Calculated properties

Q: What does r²SCAN give for orthorhombic Rb3YP2 (Ibam)?
A: The formation energy from the elements is -0.80 eV/atom.

Task: estimate the r²SCAN result for orthorhombic CaMn2O4 (Fdd2).
Answer: formation energy from the elements -2.46 eV/atom

Task: estimate the HSE06 result for orthorhombic titanium orthosilicate (Imm2).
Answer: formation energy from the elements -3.03 eV/atom

Task: estimate the r2SCAN+rVV10 result for hexagonal TlTaSe2 (P-6m2).
Answer: formation energy from the elements -0.76 eV/atom

Task: estimate the PBEsol result for cubic Sr2MnMoO6 (Fm-3m).
Answer: formation energy from the elements -2.47 eV/atom

Q: What does r2SCAN+rVV10 give for Na3As-type trirubidium antimonide?
A: The formation energy from the elements is -0.51 eV/atom.

Q: What does PBE give for cubic La2AgAl (Fm-3m)?
A: The formation energy from the elements is -0.29 eV/atom.

Q: What does r2SCAN+U give for orthorhombic dicobalt trioxide (Immm) (no spin)?
A: The formation energy from the elements is -1.03 eV/atom.

Q: What does r2SCANh give for MgCl2 (P-31m)?
A: The formation energy from the elements is -2.14 eV/atom.
As measured, MgCl2 (chloromagnesite, R-3m) has a formation enthalpy of -641.62 kJ/mol (298 K).

Q: What does r2SCAN+rVV10 give for Tl3BiSe4 (I-43m)?
A: The formation energy from the elements is -0.27 eV/atom.

Task: estimate the r2SCAN+rVV10 result for monoclinic ordered Ba0.5Ca0.5Cl2 (P21/m).
Answer: formation energy from the elements -2.89 eV/atom

Q: What does r2SCAN+rVV10 give for hexagonal K2LuTe2Cl (P63/mmc)?
A: The formation energy from the elements is -1.79 eV/atom.

Task: estimate the r²SCAN result for cubic Sc2PtSi (Fm-3m).
Answer: formation energy from the elements -0.90 eV/atom

Task: estimate the r²SCAN result for trigonal NiMnSe2 (P-3m1).
Answer: formation energy from the elements -0.63 eV/atom

Q: What does PBE give for hexagonal Na5MgSiAs (P-6m2)?
A: The formation energy from the elements is -0.22 eV/atom.

Q: What does HSE06+D3 give for paraguanajuatite (dibismuth triselenide)?
A: The formation energy from the elements is -0.42 eV/atom.
In experiments on it, the formation enthalpy is -33.5 kcal/mol, or -0.291 eV/atom (298 K, high-temperature calorimetry).

Task: estimate the PBE result for rhombohedral lead hafnium oxide (R-3).
Answer: formation energy from the elements -2.49 eV/atom

Q: What does rev-vdW-DF2 give for orthorhombic HPO2F2 (Cmc21)?
A: The formation energy from the elements is -2.08 eV/atom.

Q: What does r²SCAN give for orthorhombic Ca3As4 (Ibam)?
A: The formation energy from the elements is -1.10 eV/atom.

Q: What does PBE0 give for hexagonal NaPbLuF6 (P-62c)?
A: The formation energy from the elements is -3.32 eV/atom.

Task: estimate the r²SCAN result for cubic Ag3AlO4 (P-43n).
Answer: formation energy from the elements -1.04 eV/atom

Q: What does r²SCAN give for Cs4O(CO3) (Cmc21)?
A: The formation energy from the elements is -1.58 eV/atom.

Q: What does PBE give for cubic Na5Co3H12 (Im-3m)?
A: The formation energy from the elements is -0.10 eV/atom.

Q: What does PBE give for hexagonal YRe3B4 (P63/m)?
A: The formation energy from the elements is -0.34 eV/atom.

Q: What does r2SCAN+rVV10 give for tetragonal Ti2FeCo2Sb2 (P-4m2)?
A: The formation energy from the elements is -0.38 eV/atom.

Task: estimate the r²SCAN result for trigonal Li2PtAs2 (P-3m1).
Answer: formation energy from the elements -0.52 eV/atom

Task: estimate the r²SCAN result for hexagonal Sc6RhTe2 (P-62m).
Answer: formation energy from the elements -0.87 eV/atom

Task: estimate the r²SCAN result for Na2TaNbO6 (R3).
Answer: formation energy from the elements -2.80 eV/atom

Q: What does HSEsol give for HfIBr2 (Pm)?
A: The formation energy from the elements is -1.33 eV/atom.

Q: What does r²SCAN give for cubic rhodium(IV) oxide (Pa-3)?
A: The formation energy from the elements is -0.90 eV/atom.
Measurements on RhO2 (P42/mnm) find a formation enthalpy of -245 kJ/mol (extrapolated from measurements at 850 to 1,050 K, at 298 K, from a solid-state electrochemical cell's emf).

Q: What does PBE give for orthorhombic BaSc2O4 (Cmcm)?
A: The formation energy from the elements is -3.21 eV/atom.

Task: estimate the r²SCAN result for tetragonal sodium azanide (I-4).
Answer: formation energy from the elements -0.41 eV/atom
In the lab, NaNH2 (Fddd) shows a formation enthalpy of -28.4 kcal/mol (298 K).